{"compound": "O8Ru3W", "space_group": "R-3", "system": "biaxial ε∥ = +0.8%, (0001) plane", "method": "PBEsol", "volume [Å³/atom]": 9.7}
{"compound": "Cu2InLaO4", "space_group": "C2/m", "system": "biaxial ε∥ = +1%, (001) plane", "method": "PBE", "volume [Å³/atom]": 16.5}
{"compound": "Ga3AsSb2", "space_group": "I-4m2", "system": "+1.5% biaxial strain in the (001) plane", "method": "PBEsol", "volume [Å³/atom]": 27.0}
{"compound": "Cd4Zn3SeTe6", "space_group": "R3m", "method": "Stillinger-Weber (force field)", "volume [Å³/atom]": 30.6}
{"compound": "AlCuMo3Nb3", "space_group": "R3", "method": "PBEsol", "volume [Å³/atom]": 15.6}
{"compound": "CsCl-type AgGd", "space_group": "Pm-3m", "method": "r2SCAN", "volume [Å³/atom]": 24.3, "measured": "volume = 24.76 Å³/atom (diffraction)"}
{"compound": "Ge2NiSi2V", "space_group": "F222", "method": "PBE", "volume [Å³/atom]": 13.9}
{"compound": "La2Ag4InGa", "space_group": "R-3m", "method": "LDA", "volume [Å³/atom]": 21.1}
{"compound": "CoFeO4Y", "space_group": "P-1", "method": "PBE+U", "volume [Å³/atom]": 12.8}
{"compound": "Al2GaSb3", "space_group": "Imm2", "system": "+1% uniaxial strain parallel to [010]", "method": "PBE", "volume [Å³/atom]": 30.3}
{"compound": "Mo2TaW2", "space_group": "Cm", "method": "PET-MAD-S 1.6 (machine-learned potential)", "volume [Å³/atom]": 16.2}
{"compound": "Al5GaIn2N8", "space_group": "P3m1", "system": "biaxial ε∥ = +0.8%, (0001) plane", "method": "PET-MAD-S 1.6 (machine-learned potential)", "volume [Å³/atom]": 11.9}
{"compound": "Ni7PdSi4", "space_group": "P-3m1", "system": "under an applied pressure of 5 GPa", "method": "MS2", "volume [Å³/atom]": 10.7}
{"compound": "Li3Bi", "space_group": "P63/mmc", "system": "+2.4% uniaxial strain along [11-20]", "method": "LDA", "volume [Å³/atom]": 20.1}
{"compound": "ordered InAs0.6Sb0.4", "space_group": "C2", "method": "PET-OMAD-S+D3(BJ) (machine-learned potential)", "volume [Å³/atom]": 29.6}
{"compound": "rock-salt PbSe", "space_group": "Fm-3m", "method": "PET-OMat-S (machine-learned potential)", "volume [Å³/atom]": 30.0, "measured": "volume = 28.71 Å³/atom (diffraction)"}
{"compound": "Li2O6SbTa", "space_group": "R3", "system": "under an applied pressure of 9 GPa", "method": "PBE", "volume [Å³/atom]": 10.1}
{"compound": "CoFe2Pd", "space_group": "P4/mmm", "system": "biaxial ε∥ = -1%, (001) plane", "method": "CHGNet 0.3.0 (machine-learned potential)", "volume [Å³/atom]": 12.5}
{"compound": "Al4GeS10Si", "space_group": "Pmn21", "system": "biaxial ε∥ = -0.8%, (001) plane", "method": "PET-OMat-S (machine-learned potential)", "volume [Å³/atom]": 21.7}
{"compound": "α-SiZr", "system": "biaxial ε∥ = +1.5%, (010) plane", "method": "PBE", "volume [Å³/atom]": 18.1, "measured": "unstrained SiZr (Pnma): volume = 17.41 Å³/atom (diffraction)"}
{"compound": "Bi2TeSe", "space_group": "P3m1", "system": "+1% uniaxial strain along [11-20]", "method": "PBE+D3(BJ)", "volume [Å³/atom]": 31.2}
{"compound": "TaNbIn2Se4", "space_group": "P-6m2", "system": "at 1.5 GPa", "method": "PBEsol", "volume [Å³/atom]": 22.4}
{"compound": "IrO5W", "space_group": "Amm2", "system": "biaxial ε∥ = +0.8%, (001) plane", "method": "rSCAN", "volume [Å³/atom]": 13.3}
{"compound": "Ruddlesden-Popper Sr2ZrO4", "space_group": "I4/mmm", "system": "+2.4% biaxial strain in the (001) plane", "method": "PBE", "volume [Å³/atom]": 16.2}